{"compound": "quartz (O2Si)", "space_group": "P3121", "system": "(0001) slab, thickness t = 9.1 Å", "method": "HSE06@PBE", "ionization potential [eV]": 9.73, "experiment": "O2Si (amorphous): ionisation energy = 9.4 eV"}
{"compound": "SSc4Se3Te2", "system": "two-dimensional (2D) nanosheet", "method": "PBEsol", "ionization potential [eV]": 5.51}
{"compound": "diamond (C)", "system": "(111) slab, hydrogen-terminated film, 14.4 Å thick", "method": "r2SCAN", "ionization potential [eV]": 3.54}
{"compound": "2H-WS2", "space_group": "P63/mmc", "system": "sheet, 3 layers", "method": "HSE06@PBE", "ionization potential [eV]": 5.38, "experiment": "WS2 (R3m): ionisation energy = 5.74 eV (film, 1 layer)"}
{"compound": "Ge3H", "system": "two-dimensional (2D) nanosheet", "method": "r2SCAN", "ionization potential [eV]": 4.53}
{"compound": "ordered Ga0.5Al0.5P (11-20) surface", "space_group": "P3m1", "system": "thickness t = 7.7 Å", "method": "rSCAN", "ionization potential [eV]": 6.02}
{"compound": "rock-salt AgCl", "space_group": "Fm-3m", "system": "(001) surface, 11.2 Å film", "method": "PBE", "ionization potential [eV]": 5.62, "experiment": "AgCl (Fm-3m): ionisation energy = 7.55 eV (UPS)"}
{"compound": "zinc-blende Si0.5Ge0.5 (110) surface", "system": "hydrogen-terminated film, 6.0 Å thick", "method": "WC", "ionization potential [eV]": 4.73}
{"compound": "orthorhombic Cd2O4Sn (010) surface", "system": "thickness t = 5.0 Å", "method": "LDA", "ionization potential [eV]": 6.04}
{"compound": "ordered GaTe0.5Se0.5", "system": "two-dimensional (2D) nanosheet", "method": "PBEsol", "remark": "doubtful", "ionization potential [eV]": 5.51}
{"compound": "ordered AlP0.75As0.25 (010) surface", "space_group": "Cm", "system": "thickness t = 7.8 Å", "method": "HSE06", "ionization potential [eV]": 6.15}
{"compound": "wurtzite SZn (10-10) surface", "space_group": "P63mc", "system": "thickness t = 13.0 Å", "method": "revPBE+D3", "ionization potential [eV]": 5.86, "experiment": "SZn (phase not stated): ionisation energy = 7.5 eV"}
{"compound": "BGaP2 (11-20) surface", "space_group": "P3m1", "system": "thickness t = 3.5 Å", "method": "HSE06@PBE", "ionization potential [eV]": 6.02}
{"compound": "matlockite PbFCl", "space_group": "P4/nmm", "system": "(100) surface, 10.0 Å film", "method": "PBE", "ionization potential [eV]": 6.45}
{"compound": "GeSi5 (100) surface", "space_group": "Imm2", "system": "hydrogen-terminated film, 5.8 Å thick", "method": "PBE", "ionization potential [eV]": 4.80}
{"compound": "LiSbSe2", "system": "two-dimensional (2D) nanosheet", "method": "PBE", "ionization potential [eV]": 4.50}
{"compound": "CuGaPCl", "space_group": "R3m", "system": "(11-20) surface, 7.7 Å film", "method": "PBE", "ionization potential [eV]": 5.46}
{"compound": "tetragonal ZrOS", "space_group": "P4/nmm", "system": "(100) surface, 14.4 Å film", "method": "r2SCAN+D3(BJ)", "ionization potential [eV]": 6.12}
{"compound": "InGaS3", "space_group": "Cm", "system": "(010) surface, 7.7 Å film", "method": "PBE+D3(BJ)", "ionization potential [eV]": 6.07}
{"compound": "Bi2SeTe2", "space_group": "R3m", "system": "two-dimensional (2D) nanosheet, 1L nanosheet", "method": "RPBE+D3", "remark": "doubtful", "ionization potential [eV]": 5.30}
{"compound": "SrCaPCl", "space_group": "P4/mmm", "system": "(110) surface, 9.1 Å film", "method": "HSE06", "ionization potential [eV]": 3.79}
{"compound": "ordered WSe1.5S0.5", "space_group": "Cm", "system": "two-dimensional (2D) nanosheet, 2L", "method": "r2SCAN+D3(BJ)", "remark": "doubtful", "ionization potential [eV]": 5.19}
{"compound": "ordered ZnS0.75Se0.25 (11-20) surface", "space_group": "P3m1", "system": "thickness t = 5.7 Å", "method": "HSE06", "ionization potential [eV]": 6.77}
{"compound": "InAl2PAs2", "space_group": "Imm2", "system": "(100) surface, 6.1 Å film", "method": "HSE06", "ionization potential [eV]": 5.73}
{"compound": "In2GaSb3", "space_group": "P3m1", "system": "(11-20) surface, 4.5 Å film", "method": "PBEsol", "ionization potential [eV]": 4.84}
{"compound": "BRbSe3 (010) surface", "space_group": "P21/c", "system": "thickness t = 18.4 Å", "method": "PBEsol", "ionization potential [eV]": 3.78}
{"compound": "CuPt-ordered GaAs0.5Sb0.5 (11-20) surface", "system": "thickness t = 6.4 Å", "method": "optB88-vdW", "ionization potential [eV]": 4.86}
{"compound": "CuPt-ordered InSb0.5As0.5 (11-20) surface", "space_group": "R3m", "system": "thickness t = 4.5 Å", "method": "RPBE", "ionization potential [eV]": 4.79}
{"compound": "GaPO4", "space_group": "I-4", "system": "(100) surface, 4.9 Å film", "method": "SCAN", "ionization potential [eV]": 8.60}
{"compound": "InTe", "space_group": "P63/mmc", "system": "sheet, 2 layers", "method": "LDA", "ionization potential [eV]": 4.93}
{"compound": "monoclinic Ga2O3 (100) surface", "system": "thickness t = 11.9 Å", "method": "vdW-DF2", "ionization potential [eV]": 7.41}
{"compound": "ordered Mg0.5Zn0.5O (11-20) surface", "space_group": "P3m1", "system": "thickness t = 6.6 Å", "method": "PBE", "ionization potential [eV]": 5.73}